DFT results

formula	space group	system	expt.	functional	remark	result
LiBO₂ (lithium metaborate)	#122	-	-	PET-MAD-S 1.6 (machine-learned potential)	-	mean lattice thermal conductivity at 300 K 31.79 W/(m K); lattice thermal conductivity across the c axis at 300 K 33.26 W/(m K); lattice thermal conductivity along the c axis at 300 K 28.85 W/(m K); mean lattice thermal conductivity at 300 K with a single isotope of each element 32.89 W/(m K)
AlN (aluminum nitride)	#216	-	AlN (phase not stated): thermal conductivity 266 W/(m K) (ceramic, 293 K, sintered with Y2O3 96 h at 1900 C, no grain boundary phase left, 0.04 wt% O, laser flash)	DFT-PBEsol	-	mean lattice thermal conductivity at 300 K 282.1 W/(m K); mean lattice thermal conductivity at 300 K with a single isotope of each element 282.6 W/(m K)
ordered Ge₀.₂₅Si₀.₇₅	#115	ε_biax = -0.75% in the (001) plane	Ge0.25Si0.75 (alloy, amorphous): thermal conductivity 0.76 W/(m K) (298 K, sputtered film, out-of-plane), thermal conductivity 0.76 W/(m K) (film, differential 3-omega)	DFT-PBEsol	doubtful: two programs disagree under PBEsol	mean lattice thermal conductivity at 300 K 73.02 W/(m K); lattice thermal conductivity along the c axis at 300 K 67.73 W/(m K); mean lattice thermal conductivity at 300 K with a single isotope of each element 80.47 W/(m K)
AlBN₂	#115	P = 2.5 GPa	-	PET-OMat-S (machine-learned potential)	-	mean lattice thermal conductivity at 300 K 122.9 W/(m K); lattice thermal conductivity across the c axis at 300 K 140.0 W/(m K); lattice thermal conductivity along the c axis at 300 K 88.65 W/(m K); mean lattice thermal conductivity at 300 K with a single isotope of each element 126.3 W/(m K)
GeSi4C4Sn	I-4	-0.75% uniaxial strain along [001]	-	PET-OMat-S+D3(BJ) (machine-learned potential)	-	mean lattice thermal conductivity at 300 K 75.86 W/(m K); lattice thermal conductivity across the c axis at 300 K 78.20 W/(m K); lattice thermal conductivity along the c axis at 300 K 71.19 W/(m K); mean lattice thermal conductivity at 300 K with a single isotope of each element 86.30 W/(m K)
Ga₄PN₃	#186	-	-	DFT-r2SCAN	-	mean lattice thermal conductivity at 300 K 53.77 W/(m K); lattice thermal conductivity across the c axis at 300 K 48.06 W/(m K); lattice thermal conductivity along the c axis at 300 K 65.20 W/(m K); mean lattice thermal conductivity at 300 K with a single isotope of each element 56.20 W/(m K)
ordered Mg₀.₅Hg₀.₅Te	#156	P = 1 GPa	-	PET-MAD-S 1.6 (machine-learned potential)	-	mean lattice thermal conductivity at 300 K 2.080 W/(m K); lattice thermal conductivity across the c axis at 300 K 2.296 W/(m K); lattice thermal conductivity along the c axis at 300 K 1.647 W/(m K); mean lattice thermal conductivity at 300 K with a single isotope of each element 2.096 W/(m K)
Zn5S4Te	R3m	-	-	DFT-r2SCAN	doubtful	mean lattice thermal conductivity at 300 K 10.27 W/(m K); lattice thermal conductivity along the c axis at 300 K 6.840 W/(m K); mean lattice thermal conductivity at 300 K with a single isotope of each element 10.69 W/(m K)
WZ gallium(III) arsenide	-	ε_biax = -1% in the (112̄0) plane	unstrained GaAs (F-43m): thermal conductivity 0.46 W/(cm K), or 46 W/(m K) (300 K); unstrained GaAs (zincblende, F-43m): thermal conductivity 0.45 W/(cm K)	DFT-PBEsol	doubtful: two programs disagree under PBEsol	mean lattice thermal conductivity at 300 K 33.34 W/(m K); lattice thermal conductivity along the c axis at 300 K 33.85 W/(m K); mean lattice thermal conductivity at 300 K with a single isotope of each element 33.92 W/(m K)
Sr₂HfO₄	#55	-	-	PET-MAD-S 1.6+D3(BJ) (machine-learned potential)	-	mean lattice thermal conductivity at 300 K 7.059 W/(m K); mean lattice thermal conductivity at 300 K with a single isotope of each element 7.080 W/(m K)
Zn₅CdSe₆	#157	-	Zn5CdSe6 (alloy, F-43m): thermal conductivity 3.946 W/(m K) (295 K, photopyroelectric diffusivity and effusivity)	DFT-PBEsol	-	mean lattice thermal conductivity at 300 K 8.384 W/(m K); lattice thermal conductivity across the c axis at 300 K 8.272 W/(m K); lattice thermal conductivity along the c axis at 300 K 8.607 W/(m K); mean lattice thermal conductivity at 300 K with a single isotope of each element 8.598 W/(m K)
rock-salt magnesium selenide	-	P = 3 GPa	-	PET-OMAD-S (machine-learned potential)	-	mean lattice thermal conductivity at 300 K 14.51 W/(m K); mean lattice thermal conductivity at 300 K with a single isotope of each element 15.13 W/(m K)
4H-zinc(II) sulfide	-	uniaxial strain ε = +1.6% along [0001]	unstrained ZnS (phase not stated): thermal conductivity 27 W/(m K) (grade ZnS(m)); unstrained ZnS (sphalerite, F-43m): thermal conductivity 26.6 W/(m K) (single crystal, 273 K); unstrained ZnS (wurtzite, P63mc): thermal conductivity 27 W/(m K) (in the basal plane)	PET-OMAD-S (machine-learned potential)	-	mean lattice thermal conductivity at 300 K 34.51 W/(m K); lattice thermal conductivity across the c axis at 300 K 35.24 W/(m K); lattice thermal conductivity along the c axis at 300 K 33.05 W/(m K); mean lattice thermal conductivity at 300 K with a single isotope of each element 38.32 W/(m K)
LiZnAsO₄	#82	-	-	DFT-r2SCAN	-	mean lattice thermal conductivity at 300 K 9.005 W/(m K); lattice thermal conductivity across the c axis at 300 K 7.316 W/(m K); lattice thermal conductivity along the c axis at 300 K 12.38 W/(m K); mean lattice thermal conductivity at 300 K with a single isotope of each element 9.121 W/(m K)
BaTe	Pm-3m	at 6 GPa	-	PET-MAD-S 1.6 (machine-learned potential)	-	mean lattice thermal conductivity at 300 K 5.935 W/(m K); mean lattice thermal conductivity at 300 K with a single isotope of each element 6.084 W/(m K)
Cu₂ZnSnO₄	#12	-	-	DFT-r2SCAN	doubtful: two programs disagree under PBEsol	mean lattice thermal conductivity at 300 K 11.59 W/(m K); mean lattice thermal conductivity at 300 K with a single isotope of each element 11.81 W/(m K)
Cu₂ZnSnS₄ (copper zinc tin sulfide)	#121	uniaxial strain ε = +1.5% along [100]	unstrained Cu2ZnSnS4 (I-42m): thermal conductivity 3 W/(m K) (300 K, measured total conductivity of a poor electrical conductor)	PET-OMat-S (machine-learned potential)	-	mean lattice thermal conductivity at 300 K 8.401 W/(m K); lattice thermal conductivity across the c axis at 300 K 8.891 W/(m K); lattice thermal conductivity along the c axis at 300 K 7.419 W/(m K); mean lattice thermal conductivity at 300 K with a single isotope of each element 8.496 W/(m K)
rutile stannic oxide	#136	-	thermal conductivity 0.295 W/(cm K), or 29.5 W/(m K) (ceramic, 314.6 K, 98 wt% SnO2, bulk density 6.62 g/cm3), thermal conductivity 55 W/(m K) (rutile, in the basal plane), thermal conductivity 98 W/(m K) (along c, 300 K)	DFT-PBEsol	-	mean lattice thermal conductivity at 300 K 36.51 W/(m K); lattice thermal conductivity across the c axis at 300 K 30.91 W/(m K); lattice thermal conductivity along the c axis at 300 K 47.70 W/(m K); mean lattice thermal conductivity at 300 K with a single isotope of each element 38.39 W/(m K)
Ge (germanium)	-	P = 1 GPa	Ge (Fd-3m) at ambient pressure: thermal conductivity 59.8 W/(m K) (300 K)	DFT-r2SCAN	-	mean lattice thermal conductivity at 300 K 63.66 W/(m K); mean lattice thermal conductivity at 300 K with a single isotope of each element 72.19 W/(m K)
Cd2SeS	P-4m2	2 + 2 superlattice	-	PET-OMat-S (machine-learned potential)	doubtful: the k-mesh, or the interpolation on it, may be too coarse	mean lattice thermal conductivity at 300 K 8.976 W/(m K); lattice thermal conductivity along the c axis at 300 K 8.592 W/(m K); mean lattice thermal conductivity at 300 K with a single isotope of each element 9.202 W/(m K)
SnS2	Fd-3m	-	SnS2 (P-3m1): thermal conductivity 3.45 W/(m K) (nanostructure, 16 nm, in the basal plane, 295 K, microfabricated thermoelectric measurement platform)	r2SCAN+D3(BJ)	doubtful	mean lattice thermal conductivity at 300 K 6.970 W/(m K); mean lattice thermal conductivity at 300 K with a single isotope of each element 7.099 W/(m K)
HfSnS₄	#10	-	-	PET-OMat-S+D3(BJ) (machine-learned potential)	-	mean lattice thermal conductivity at 300 K 4.619 W/(m K); mean lattice thermal conductivity at 300 K with a single isotope of each element 4.669 W/(m K)
lithium niobite (LiNbO₂)	-	-	-	PET-MAD-S 1.6+D3(BJ) (machine-learned potential)	-	mean lattice thermal conductivity at 300 K 15.83 W/(m K); lattice thermal conductivity across the c axis at 300 K 21.14 W/(m K); lattice thermal conductivity along the c axis at 300 K 5.206 W/(m K); mean lattice thermal conductivity at 300 K with a single isotope of each element 15.96 W/(m K)
Al₂NP	#26	ε_biax = -2% in the (010) plane	-	PET-OMat-S (machine-learned potential)	-	mean lattice thermal conductivity at 300 K 48.54 W/(m K); mean lattice thermal conductivity at 300 K with a single isotope of each element 48.55 W/(m K)